{"compound": "NaMgAs", "space_group": "P4/nmm, tetragonal", "system": "under 1 GPa", "method": "GGA-PBEsol", "remark": "doubtful", "static dielectric constant": 16.0}
{"compound": "monoclinic KO3Cl", "system": "shear strain of +1.5% between the [100] and [010] directions", "method": "GGA-PBEsol", "static dielectric constant": 5.1, "measured": "unstrained KO3Cl (P21/m): static permittivity 5.1 (298 K, at 60 MHz)"}
{"compound": "B1 CaSe", "system": "uniaxial strain ∥ [111]: +2.4%, transverse dimensions constant", "method": "GGA-PBEsol", "static dielectric constant": 12.5, "measured": "unstrained CaSe (Fm-3m): static permittivity 7.8"}
{"compound": "3C-SiC", "space_group": "F-43m, cubic", "system": "under 10 GPa", "method": "GGA-PBE", "static dielectric constant": 10.1, "measured": "SiC (3C, F-43m) at ambient pressure: static permittivity 9.7 (298 K)"}
{"compound": "Sn3SiO8", "space_group": "Immm", "method": "GGA-PBEsol", "static dielectric constant": 14.7}
{"compound": "HfO2", "space_group": "P3221", "method": "GGA-PBEsol", "static dielectric constant": 4.4, "measured": "HfO2 (phase not stated): static permittivity 25 (gate dielectric)"}
{"compound": "cubic BaZrO3", "space_group": "Pm-3m", "system": "+1.5% biaxial strain in the (001) plane", "method": "DFT-LDA", "remark": "doubtful", "static dielectric constant": 81.9, "measured": "unstrained BaZrO3 (perovskite, Pm-3m): static permittivity 43 (298 K)"}
{"compound": "AlB2N3", "space_group": "P63mc, hexagonal", "system": "(0001) biaxial strain, ε = +1%", "method": "DFT-LDA", "static dielectric constant": 9.0}
{"compound": "MgCdPb2O4", "space_group": "Pm, monoclinic", "system": "shear strain of +3.6% between the [001] and [010] directions", "method": "GGA-PBE", "static dielectric constant": 11.5}
{"compound": "B3Sb2As", "space_group": "Imm2, orthorhombic", "method": "GGA-PBEsol", "remark": "doubtful", "static dielectric constant": 11.5}
{"compound": "Ca2H2ClBr", "space_group": "P4mm", "system": "-2% biaxial strain in the (001) plane", "method": "PBE+D3(BJ)", "static dielectric constant": 8.3}
{"compound": "rock-salt SrO", "space_group": "Fm-3m, cubic", "method": "GGA-PBE", "static dielectric constant": 20.3, "measured": "static permittivity 13.3 (273 K, at 2 MHz)"}
{"compound": "MgZnO2", "space_group": "R3m, rhombohedral", "method": "GGA-PBE", "static dielectric constant": 7.8}
{"compound": "InGaZnO4", "space_group": "R3m, rhombohedral", "system": "(0001) biaxial strain, ε = -1.2%", "method": "GGA-PBEsol", "remark": "doubtful", "static dielectric constant": 11.2}
{"compound": "Sr2ZrTiO6", "space_group": "Fm-3m, cubic", "method": "DFT-LDA", "static dielectric constant": 326.9}
{"compound": "GeSiO4", "space_group": "Cmmm, orthorhombic", "system": "shear strain of +3% between the [010] and [100] directions", "method": "GGA-PBE", "static dielectric constant": 13.4}
{"compound": "rock-salt NaBr", "space_group": "Fm-3m, cubic", "method": "GGA-PBE", "static dielectric constant": 7.0, "measured": "static permittivity 6 (single crystal, 293 K, at 1 MHz)"}
{"compound": "CaZn3O4", "space_group": "R3m", "method": "GGA-PBEsol", "remark": "doubtful", "static dielectric constant": 10.1}
{"compound": "GaP", "method": "GGA-PBE", "static dielectric constant": 12.9, "measured": "static permittivity 11.1 (zincblende, 300 K)"}
{"compound": "Al4P2AsSb", "space_group": "Pmm2, orthorhombic", "system": "under 6 GPa", "method": "GGA-PBE", "remark": "doubtful", "static dielectric constant": 11.2}
{"compound": "ZnSO4", "space_group": "I-4, tetragonal", "method": "GGA-PBEsol", "static dielectric constant": 4.8}
{"compound": "NaGe2N3", "space_group": "Cmc21, orthorhombic", "system": "-0.75% strain applied along the [010] axis", "method": "GGA-PBE", "static dielectric constant": 9.9}
{"compound": "rock-salt NaI", "system": "(001) biaxial strain, ε = +2.4%", "method": "GGA-PBEsol", "static dielectric constant": 8.4, "measured": "unstrained NaI (Fm-3m): static permittivity 7.28 (293 K)"}
{"compound": "M'-type YTaO4", "system": "(001) biaxial strain, ε = +1.6%", "method": "GGA-PBE", "static dielectric constant": 22.7}
{"compound": "wurtzite AlSb", "system": "+1% (11-20) biaxial strain, out-of-plane dimension fixed", "method": "GGA-PBEsol", "remark": "doubtful", "static dielectric constant": 13.2, "measured": "unstrained AlSb (zincblende, F-43m): static permittivity 11"}
{"compound": "defect chalcopyrite ZnIn2Se4", "system": "(001) biaxial strain, ε = +1.5%", "method": "GGA-PBEsol", "remark": "doubtful", "static dielectric constant": 11.6}
{"compound": "LaScO3", "space_group": "P3m1, trigonal", "system": "keeping the LaYO3 lattice", "method": "GGA-PBEsol", "static dielectric constant": 29.5, "measured": "unstrained LaScO3 (Pnma): static permittivity 30 (298 K)"}
{"compound": "wurtzite AlAs", "system": "(0001) biaxial strain, ε = +1.5%", "method": "DFT-LDA", "static dielectric constant": 11.7, "measured": "unstrained AlAs (zincblende, F-43m): static permittivity 10.1 (300 K)"}
{"compound": "Mg5Zn2O7", "space_group": "C2/m", "system": "+1.5% uniaxial strain along [010]", "method": "r²SCAN", "static dielectric constant": 13.3}
{"compound": "delafossite ScCuO2", "space_group": "R-3m, rhombohedral", "method": "r²SCAN+D3(BJ)", "static dielectric constant": 12.2}
{"compound": "half-Heusler TiCoSb", "space_group": "F-43m", "system": "-1.2% uniaxial strain along [110]", "method": "GGA-PBEsol", "static dielectric constant": 30.4}
{"compound": "MgCdS2", "space_group": "P3m1, trigonal", "method": "GGA-PBEsol", "static dielectric constant": 7.9}